Simulation summary

1T-PtS2 (P-3m1), +3% biaxial strain in the (10-10) plane | SCAN+rVV10 | calculated band gap: 0.96 eV; vs observed: unstrained PtS2 (P-3m1): band gap 0.95 eV (layer-type structure)
Cs2SrZn2Se4 (C2/m) | optB86b-vdW | calculated band gap: 1.73 eV
Rb2GeF2Cl4 (I4/mmm), on the lattice of Cs2GeF2Cl4 | DD-RSH-CAM | calculated band gap: 7.41 eV
MgTeO4 (I-4), on the lattice of MgSeO4 | HISS | calculated band gap: 6.33 eV
ordered Ga0.5Al0.5P0.75Sb0.25 (C2) | DD-RSH-CAM | calculated band gap: 1.76 eV
In3Ga2N4As (R3m) | HSE12s | calculated band gap: 0.00 eV
ordered Mg0.2Zn0.2Cd0.6Te (P1) | r²SCAN | calculated band gap: 1.63 eV
BaCa2PBi (P4mm) | DD-r2SCANH | calculated band gap: 2.14 eV
Cs2HgClBr3 (Immm) | r2SCAN+rVV10+SOC | calculated band gap: 1.43 eV
Ag3Cu (Pm-3m) | GGA-PBEsol | calculated band gap: 0.00 eV
Zn2SiO4 (zinc orthosilicate) (I-42m) | HSE | calculated band gap: 4.59 eV; vs observed: Zn2SiO4 (willemite, R-3): band gap 5.4 eV
LaBiO4 (I4_1/a) | GGA-PBEsol | calculated band gap: 1.03 eV
alpha-quartz SiO2 (P3221), +2.25% shear strain between [1-100] and [0001] | r²SCAN | calculated band gap: 6.59 eV; vs observed: unstrained SiO2 (P3121): band gap 8.6 eV (XPS valence edge plus core-level electron energy loss onset)
Mg2In2O5 (R3m), uniaxially strained by +3% along [0001], zero transverse strain | DD-r2SCANH | calculated band gap: 4.06 eV
LiSe3S5 (P1) | BEEF-vdW | calculated band gap: 0.00 eV
ZrGeSb (P4/nmm) | HSE | calculated band gap: 0.00 eV
W4VN5 (P-6m2) | HSE | calculated band gap: 0.00 eV
Fe6PbSi (P4/mmm) | PBEsol+DMFT | calculated band gap: 0.00 eV
Ir2TiAl4 (R-3m), at the lattice parameters of Ir2CuAl4 | r²SCAN | calculated band gap: 0.00 eV
Ta3CuAl2 (P2/m) | LDA | calculated band gap: 0.00 eV
CaAgGa2Ge (I4mm) | HSE12 | calculated band gap: 0.00 eV
ordered CuGe0.5Si0.5As2 (I-42m) | HSE | calculated band gap: 0.00 eV
TaWTi2S8 (P3m1) | r2SCAN+D3(BJ) | calculated band gap: 0.00 eV
Zn8AgAu (P2/m) | GGA-PBEsol | calculated band gap: 0.00 eV
MgZr3Pt2PdAl2 (Amm2) | HSEsol | calculated band gap: 0.00 eV
Sn7C (Amm2) | HSE | calculated band gap: 0.00 eV
SrYZn (P4/nmm) | GGA-PBEsol | calculated band gap: 0.00 eV
VRh (Cmmm) | HSE | calculated band gap: 0.00 eV
MgZr3N (Pmmm), -3.6% biaxial strain in the (100) plane | WC | calculated band gap: 0.00 eV
ordered Mg0.4Zn0.6S0.6Te0.4 (R3m), uniaxial [1-100] strain of +2% | HSE | calculated band gap: 1.48 eV
NaKPdH2 (I4mm) | HSE | calculated band gap: 0.65 eV
Sc3HfZr2Ru6 (Immm) | LDA | calculated band gap: 0.00 eV